Computed values

At the HSE06 level, Sc4SnTe7 (P-3m1) shows a calculated energy gap of 0.65 eV.

According to GW (G0W0 from r2SCAN), ordered PtGeTe0.75S0.25 (R3) has a calculated energy gap of 0.59 eV.

According to r2SCAN-L, BNiRh2Y (P4/mmm) ([100] axis strained uniaxially by +1%) has a calculated energy gap of 0.00 eV.

According to HSE06, AgGaGeS3Se (P1) (same cell size and shape as NaGaGeSeS3) has a calculated energy gap of 2.52 eV.

According to r2SCAN+SOC, ordered Cd0.25Zn0.75Se0.25S0.75 (Amm2) has a calculated energy gap of 1.58 eV.

At the evGW@r2SCAN level, KBaGaO3 (C2/m) shows a calculated energy gap of 5.02 eV.

At the v2-sregTM level, Ni2O4Pb (Fd-3m) shows a calculated energy gap of 0.00 eV.

According to sX-LDA, Mg2STe (P3m1) (-1% uniaxial strain along [0001]) has a calculated energy gap of 2.04 eV.

At the HSE06 level, ordered Cd0.5Hg0.5Te (P-4m2) shows a calculated energy gap of 0.69 eV.

According to r2SCAN, CdHfSb (P4/nmm) has a calculated energy gap of 0.00 eV.

According to DD-RSH-CAM+SOC, ordered HfS0.5Se1.5 (Pm) has a calculated energy gap of 1.12 eV. When HfS0.5Se1.5 (alloy, P-3m1) is measured, the band gap is 1.35 eV (300 K, optical absorption edge).

According to PBEsol, Ge2Rh2Ti (Fmmm) has a calculated energy gap of 0.00 eV.

At the M06-SX level, ordered In0.5Ga0.5P0.75Sb0.25 (Cmm2) shows a calculated energy gap of 0.79 eV.

At the r2SCAN+SOC level, CRuTiV (P-3m1) shows a calculated energy gap of 0.00 eV.

According to HSE06, BeCuSb (R-3m) has a calculated energy gap of 0.00 eV.

According to HSE06, AuIn2Pd (P-3m1) (biaxial ε∥ = +1.5%, (0001) plane) has a calculated energy gap of 0.00 eV.

At the HSE06 level, AsBa2O6Y (Fm-3m) shows a calculated energy gap of 5.35 eV.

According to HSE06, wurtzite gallium nitride (P6_3mc) (biaxial ε∥ = -2%, (10-10) plane) has a calculated energy gap of 3.35 eV. Experimentally, unstrained GaN (2H, P63mc) has a band gap of 3.4 eV.

According to HSE06, Br2Cl2GeNa2 (Cmmm) ([010] axis strained uniaxially by +1%) has a calculated energy gap of 3.68 eV.

According to PBEsol+U, AlCuIn4Se8 (P-42m) has a calculated energy gap of 0.51 eV.

At the HSE06 level, Co2Ga2LaZr (P-3m1) shows a calculated energy gap of 0.00 eV.

At the r2SCAN level, sodium iodate (R3m) shows a calculated energy gap of 2.75 eV.

According to HSE06, Al3Cu2Sr (P6/mmm) (same cell size and shape as SrAg2Al3) has a calculated energy gap of 0.00 eV.

At the HISS level, AlCuNi2 (Fmmm) shows a calculated energy gap of 0.00 eV.

According to r2SCAN+rVV10, zinc orthostannate (Pbam) has a calculated energy gap of 2.00 eV.

According to PBEsol+U, EuGe3Ni (I4mm) has a calculated energy gap of 0.00 eV. When it is measured, the band gap is 0 eV (metallic, no gap).

At the N12 level, Ti3MoGe2 (P2/m) shows a calculated energy gap of 0.00 eV.

At the r2SCAN level, AlZr (P4/mmm) shows a calculated energy gap of 0.00 eV. Experimentally, AlZr (Cmcm) has a band gap of 0 eV (metallic, no gap).

At the evGW0@PBEsol level, BeHSbSr (P3m1) shows a calculated energy gap of 2.18 eV.

According to r2SCAN0, CdKO4P (I-4) has a calculated energy gap of 6.05 eV.

At the HSE06 level, LaPt2Al2 (P4/mmm) (on the lattice of LaPt2Zn2) shows a calculated energy gap of 0.00 eV.

According to HSE12, Ti2PdTe3Se3 (R3) has a calculated energy gap of 0.49 eV.